Simulation summary

[r2SCAN] CdGa2O4 in P-42m: average electron effective mass = 0.27 m₀
[PBEsol] GaAl3As3Bi in Pmm2: shear modulus (VRH average) = 34.09 GPa, aggregate Young's modulus Y (VRH) = 86.55 GPa, Poisson's ratio (Voigt–Reuss–Hill average) = 0.269, polycrystalline P-wave velocity = 4.702 km s⁻¹, v_t (polycrystal) = 2.642 km s⁻¹
[PBEsol] Ge8S3Se4Te in R3m (remark: doubtful: it relaxed to a cell whose proportions differ from the given one's by over 8%; without LO-TO splitting): ω_max(Γ) = 247 1/cm
[r2SCAN] Ba2HfZrO6 in Fm-3m: V/N = 14.7 A^3/atom
[optB88-vdW] VRhZn in P4/nmm, -3% biaxial strain in the (001) plane: V/N = 13.5 A^3/atom
[SevenNet-l3i5 (machine-learned potential)] SrCa3Rh4Sn4 in I4mm: formation energy from the elements = -0.69 eV per atom
[optPBE-vdW] BaPtSi3 in I4mm: DOS near E_F (about ±0.2 eV) = 0.348 states/eV per atom
[r²SCAN+rVV10] Cu2SnS2Se in Cmc21: formation energy from the elements = -0.42 eV per atom
[PBEsol] CsAcTeSe in R3m: wavenumber of the lowest-lying optical phonon at the Brillouin zone centre (negative if imaginary) = 46.84 1/cm, mean clamped-ion dielectric constant = 5.543, long-wavelength index of refraction (isotropic average) = 2.354, optical birefringence (extraordinary minus ordinary) = -0.220
[rev-vdW-DF2] Hg2SeTe in P3m1, uniaxial strain ε = +0.75% along [1-100]: strain energy per atom = 0.092 meV atom⁻¹, axial stress under uniaxial loading (tensile positive) = 0.165 GPa
[r2SCAN] B2 FeSi, +2% isotropic strain within the (001) plane (remark: without LO-TO splitting): ω_max(Γ) = 313 1/cm; vs experiment: unstrained FeSi (cubic, P213): highest zone-centre phonon 466 cm⁻¹ (single crystal, 20 K, infrared reflectivity with Kramers-Kronig analysis)
[PET-OMat-S+D3(BJ) (machine-learned potential)] ScSi2NbO8 in I-4 (remark: without LO-TO splitting): ω_max(Γ) = 874 1/cm
[r2SCAN] MgAg2SnSe4 in I-42m: formation energy from the elements = -0.58 eV per atom
[PET-MAD-S 1.6 (machine-learned potential)] GeSi7C2 in R3m: V/N = 16.3 A^3/atom
[HISS] NbTi5C6 in P-3m1, uniaxial strain ε = -1.5% along [0001]: calculated band gap E_g = 0.00 eV
[PET-OMAD-S (machine-learned potential)] VTa4NbC6 in P-3m1: wavenumber of the lowest-lying optical phonon at the Brillouin zone centre (negative if imaginary) = 69.79 1/cm
[PET-OMat-S (machine-learned potential)] B2PAs in Pmc21: V/N = 12.8 A^3/atom
[PBEsol] LuCuOS in P4/nmm, at a pressure of 5 GPa: V/N = 13.5 A^3/atom
[PBEsol] SrCu2Sn2 in C2/m, uniaxial strain ε = +2% along [001]: wavenumber of the lowest-lying optical phonon at the Brillouin zone centre (negative if imaginary) = 93.54 1/cm
[r2SCAN] YOF in F-43m, on the lattice of LaOF: wavenumber of the lowest-lying optical phonon at the Brillouin zone centre (negative if imaginary) = 117.2 1/cm
[PBEsol] Th4N4I3Br in I4mm: wavenumber of the lowest-lying optical phonon at the Brillouin zone centre (negative if imaginary) = 60.59 1/cm, mean clamped-ion dielectric constant = 6.045, long-wavelength index of refraction (isotropic average) = 2.459, optical birefringence (extraordinary minus ordinary) = -0.322
[PET-OMAD-S+D3(BJ) (machine-learned potential)] BaSrCdAs2 in Cmc21: formation energy from the elements = -0.99 eV per atom
[r2SCAN] La2Ru2GeSi in P4mm: DOS near E_F (about ±0.2 eV) = 0.723 states/eV per atom, Drude ħω_p (rms average over x, y and z) = 3.371 eV, ab-plane unscreened plasma frequency = 3.165 eV, unscreened plasma frequency along c = 3.750 eV, orientationally averaged ρλ figure of merit = 15.50 10⁻¹⁶ Ω m², ab-plane ρ × λ = 17.36 10⁻¹⁶ Ω m²
[r²SCAN+D3(BJ)] beta-white P, at a pressure of 1 GPa: lattice parameter a = 5.346 Å, unit-cell parameter b = 10.48 Å, c-axis lattice parameter = 10.61 Å, ρ_calc = 2.153 g/cc, average nearest-neighbor distance ⟨d_NN⟩ = 2.185 Å, d_min(P–first shell) = 2.182 Å; vs experiment: P (P-1): a = 5.479, b = 10.786, c = 10.962 Å (on the paper's own axes); P (β white, P-1) at ambient pressure: density 1.88 g/cm³ (low-temperature phase, actual measurement temperature unclear)